When wurtzite BeSe in P63mc is calculated with r2SCAN, the frequency ω of the strongest infrared-active mode is 498 cm⁻¹, the integrated intensity of the strongest infrared absorption band is 588 km/mol, the total infrared intensity is 922 km/mol and the highest infrared-active longitudinal optical mode frequency is 573 cm⁻¹.

We ran r2SCAN on MnNiP in P6̄2m and found that its shortest Ni–P bond length is 2.24 angstrom and its shortest Mn–P bond length is 2.37 angstrom.

We ran r2SCAN on RbCd(CO₃)F in P6̄c2 and found that its theoretical lowest direct bandgap is 3.77 eV. Experiment gives RbCd(CO3)F (P-6c2) a band gap of 5.35 eV (optical absorption edge).

We ran r2SCAN+SOC on Rb₂C₆O₄Br₂·2H₂O in P2₁/c (remark: The undoped crystal's own electrons and holes change the coefficient by 10 μV/K or more up to 10¹⁸ per cm³ at 900 K, and the second set's often at heavier doping and lower temperature too. Those values hang on the gap, and on giving electrons and holes the same relaxation time. r2SCAN usually makes a gap too narrow. HSE06 gives these bands a gap of 2.29 eV) and found that its undoped Seebeck coefficient α at 900 K (scattering rate ∝ DOS) is 161 μV/K.

We ran r2SCAN on tetragonal strontium zirconium trioxide in I4/mcm (remark: has imaginary modes; without LO-TO splitting) and found that its top zone-centre optical mode is 808 cm⁻¹.

We ran r2SCAN and r2SCAN+rVV10 on Sr12Bi4PN3 in Im-3m (remark: has imaginary modes) and found that its highest infrared-active longitudinal optical mode frequency is 430 cm⁻¹.

We ran r2SCAN and r2SCAN+rVV10 on Ba₃TeS₂ in P3̄m1 and found that its low-frequency dielectric constant is 12.5.

We ran r2SCAN+U and HSE06 on Sr2AlWO6 in I4/mmm and found that its low-frequency dielectric constant is 21.7.